Simulation summary

With PBE, we obtain for Mg2SSe [No. 156] a computed Eg^dir of 2.768 eV. With r2SCAN, we obtain for half-Heusler BiCuMg ((110) biaxial strain, ε = +1.5%) a DOS within ~0.2 eV of EF of 0.164 states/eV per atom, an average Fermi velocity of 7.235 10⁵ m/s, a strain energy per atom of 3.783 meV/atom and a mean biaxial stress (tension positive) of 1.770 GPa. With WC, we obtain for a 2D sheet of InS a computed band gap of 1.64 eV. Calculations on ZnSnN2 [R3m] with MACE-MPA-0 (machine-learned potential) (remark: without LO-TO splitting) yield a highest phonon wavenumber at q = 0 (without LO–TO splitting) of 605 1/cm. Calculations on CoRh [No. 187] ((10-10) biaxial strain, ε = +1.2%) with PBEsol (remark: without LO-TO splitting) yield a highest phonon wavenumber at q = 0 (without LO–TO splitting) of 263 1/cm. With PBEsol, we obtain for VNdO3 [No. 221] a DOS within ~0.2 eV of EF of 1.520 states/eV per atom, a spin polarization near the Fermi level of 73.94 % and a largest atomic spin magnetic moment of 3.169 μ_B. Measurements on unstrained Y2O3 (Ia-3) find a band gap of 5.6 eV (approximate value). With PW91, we obtain for Y2O3 [P-3m1] (on the lattice of La2O3) a computed band gap of 3.35 eV. With PBE, we obtain for PtPd3Ge4 [Pm] (-2% biaxial strain in the (001) plane) a DOS within ~0.2 eV of EF of 0.335 states/eV per atom, a strain energy per atom of 6.303 meV/atom and a mean biaxial stress (tension positive) of -2.985 GPa. Measurements on AlP (zincblende, F-43m) find a band gap of 2.52 eV (300 K, indirect). Calculations on 2H-AlP with GW (G0W0@PBE) yield a computed band gap of 2.77 eV. In experiments on unstrained FeLiPO4 (Pnma), the volume is 10.41 Å³/atom (293 K, diffraction). With PET-OMat-S (machine-learned potential), we obtain for olivine FeLiPO4 ((001) biaxial strain, ε = +1%) a V/N of 10.9 Å3/atom. With MACE-MPA-0 (machine-learned potential), we obtain for PbYPS [No. 123] ((001) biaxial strain, ε = -4.5%) a strain energy per atom of 64.50 meV/atom and a mean biaxial stress (tension positive) of -10.29 GPa. Calculations on SnGe [P63/mmc] with PBE yield a lowest optical phonon frequency at Γ (imaginary shown as negative) of 64.13 1/cm. Calculations on half-Heusler HfPdSn [F-43m] with PBEsol yield a VRH Poisson's ratio of 0.299, a vL (polycrystal) of 4.543 km s⁻¹, a polycrystalline shear wave velocity of 2.431 km s⁻¹ and a ΘD (elastic) of 294.8 K. In experiments on TiC (Fm-3m), the formation enthalpy is -184.5 kJ/mol, or -0.9561 eV/atom (298 K). With PBEsol, we obtain for rock-salt TiC [Fm-3m] a formation energy per atom of -0.91 eV per atom. With r2SCAN, we obtain for Pd5Co2Fe [No. 6] a magnetization M of 1.08 μB/atom. With r2SCAN, we obtain for SnZrBa2O6 [No. 225] (remark: doubtful) a harmonic average of the effective mass of holes over crystal directions of 1.229 mₑ.